GaInCu2Te4 (#82) by hybrid DFT (HSE06) => calculated least direct gap 1.22 eV, calculated band gap with spin-orbit coupling 0.96 eV [expt.: GaInCu2Te4 (alloy, I-42d): band gap = 1.27 eV (film, optical absorption)]
Ba3Nb2O18P4 (#2) by hybrid DFT (HSE06) => calculated least direct gap 4.91 eV, calculated band gap with spin-orbit coupling 4.90 eV